First-principles data

compound & symmetry & case & experiment & functional & remark & result \\
\hline
ordered K$_{0.5}$Li$_{0.5}$Br & Cmcm & - & - & DFT-r2SCAN & - & electron effective mass 0.39 m_e \\
lead(II) oxide & P6$_{3}$mc & - & PbO (P4/nmm): smallest direct gap 2.84 eV (300 K, optical absorption) & DFT-HSE06 & - & theoretical E$_{g}$ (direct) 2.825 eV; orientationally averaged effective hole mass (harmonic average) 1.158 m_e \\
CaSb & R3m & (11$\bar{2}$0) slab, 9.7-Å-thick slab & - & DFT-HSE06 & - & theoretical band gap 0.39 eV \\
SrPtPdO6 & P312 & (11-20) surface, 7.8 Å film & - & DFT-PBEsol & - & E$_{vac}$ − E$_{F}$ 6.29 eV \\
WAlO$_{4}$ & C2/m & Ge on the Al site, sublattice concentration 1/6 & - & DFT-PBEsol & doubtful: two programs disagree under PBEsol & total spin moment m$_{s}$ of the cell 0.999 μ_B \\
Ag10FeCu5 & I4mm & far pair & - & DFT (LDA) & - & average DOS within approximately ±0.4 eV of the Fermi level 0.497 states/eV per atom; degree of spin polarisation around E$_{F}$ -42.50 %; total spin moment m$_{s}$ of the cell 5.8 μ_B; highest spin magnetic moment among all atomic sites 3.010 μ_B \\
Ti$_{2}$In$_{2}$N & R$\bar{3}$m & (11$\bar{2}$0) slab, 6.2-Å-thick slab & - & DFT-PBEsol & - & surface energy γ 1.46 J m⁻² \\
HgTe & P3221 & Ge substituting for Hg, 1 in 12 & undoped HgTe (phase not stated): band gap 0.0 eV (zero-gap material) & r²SCAN+rVV10 & - & theoretical width of the largest electronic gap close to E$_{F}$ 0.510 eV; theoretical E$_{gap}$ (HOMO-LUMO) 0.510 eV \\
D024 TiPt$_{3}$ & P6$_{3}$/mmc & Sr on the Ti site (site 2 of 2), sublattice concentration 1/12 & - & vdW-DF3-opt1 & doubtful: it includes the strain energy of another functional's geometry & substitution energy E$_{sub}$ 1.76 eV \\
MgNi4Zn & F-43m & Ga substituting for Zn, 1 in 4 & - & DFT-r2SCAN & - & average DOS within approximately ±0.4 eV of the Fermi level 0.915 states/eV per atom \\
wurtzite manganese telluride & P6$_{3}$mc & (11$\bar{2}$0) slab, 4.4-Å-thick slab & - & DFT-HSE06 & not the ground state & highest spin magnetic moment among all atomic sites 4.551 μ_B \\
MoPt$_{2}$Se$_{4}$STe & P1 & - & - & MS-B86bl & doubtful: it includes the strain energy of another functional's geometry & heat of formation -0.25 eV atom⁻¹ \\
MgAg2Zn & Fm-3m & Ga substituting for Mg, 1 in 8 & - & DFT-r2SCAN & - & substitution energy E$_{sub}$ 0.59 eV \\
HfTa5N6 & P-3m1 & P substituting for N (site 3 of 3), 1 in 24 & - & mBEEF & doubtful: it includes the strain energy of another functional's geometry & substitution energy E$_{sub}$ 2.30 eV \\
Lu$_{4}$Rh$_{7}$Ge$_{6}$ & Im$\bar{3}$m & - & - & DFT-PBEsol & - & average DOS within approximately ±0.4 eV of the Fermi level 0.410 states/eV per atom \\
α-ruthenium tetraphosphide & - & (010) slab, 11.6-Å-thick slab & - & HSEsol & - & ionisation energy 5.61 eV \\
NiPtBi2 & P-3m1 & (10-10) surface, 11.1 Å film & - & DFT-r2SCAN & - & average distance from each atom to its closest neighbor 2.683 Å; slab thickness between the outermost nuclei 9.564 Å; minimum nearest-neighbour distance 2.639 Å \\
SnTiO$_{3}$ & P2$_{1}$/m & (010) slab, 7.5-Å-thick slab & - & optB86b-vdW & doubtful: it includes the strain energy of another functional's geometry & surface energy γ 0.61 J m⁻² \\
ScMnGe & P4/nmm & (001) slab, 20.2-Å-thick slab & - & DFT-r2SCAN & doubtful & surface energy γ 1.01 J m⁻² \\
Ta2WVS8 & P3m1 & Sb substituting for S (site 6 of 8), 1 in 24 & - & r²SCAN+D3(BJ) & - & substitution energy E$_{sub}$ 2.83 eV \\
InAl$_{3}$PSb$_{3}$ & Pmm2 & neutral Sb vacancy (site 2 of 3), cell size N$_{atoms}$ = 32 & - & DFT-r2SCAN & - & total spin moment m$_{s}$ of the cell 1 μ_B; highest spin magnetic moment among all atomic sites 0.055 μ_B \\
Pd2Cu3Ga8 & Cmmm & (010) surface, 18.4 Å film & - & DFT-PBEsol & - & surface energy γ 1.22 J m⁻² \\
cubic perovskite BaMoO3 & Pm-3m & Cd substituting for Mo, 1 in 8 & - & DFT-r2SCAN & doubtful & substitution energy E$_{sub}$ 1.91 eV \\
TiIn & Pmma & - & - & r²SCAN+SOC & - & average DOS within approximately ±0.2 eV of the Fermi level 0.989 states/eV per atom \\
iridium monoboride & P$\bar{6}$m2 & (11$\bar{2}$0) slab, 4.5-Å-thick slab & - & r²SCAN+SOC & - & surface energy γ 2.38 J m⁻² \\
SrHOI & Pnma & (010) surface, 10.5 Å film & - & r²SCAN+D3(BJ) & - & surface energy γ 0.60 J m⁻² \\
strontium indium sulfide & I422 & - & - & DD-r²SCANH & - & median ħω of optical transitions 7.481 eV \\
Sc$_{2}$Rh$_{5}$B$_{2}$Ge & P4/mbm & Ti on the Sc site, sublattice concentration 1/8 & - & DFT-HSE06 & - & average DOS within approximately ±0.4 eV of the Fermi level 0.192 states/eV per atom \\
MgAg$_{2}$SnSe$_{4}$ & I$\bar{4}$2m & - & - & MACE-MPA-0 (machine-learned potential) & - & second-order elastic constant C$_{44}$ 16.31 GPa; Voigt-Reuss-Hill Poisson ratio ν$_{VRH}$ 0.373 \\
Rb$_{2}$Na$_{2}$Cd$_{2}$Te$_{3}$Se & Pm & - & - & vdW-DF-cx & - & heat of formation -0.90 eV atom⁻¹ \\
CaHgSn & P6$_{3}$mc & (11$\bar{2}$0) slab, 9.6-Å-thick slab & - & DFT-HSE06 & - & CBM depth below vacuum 3.34 eV \\
CoPd$_{4}$Ni$_{3}$ & P3m1 & (11$\bar{2}$0) slab, 6.6-Å-thick slab & - & DFT-HSE06 & - & net magnetic moment μ 0.76 μB per atom \\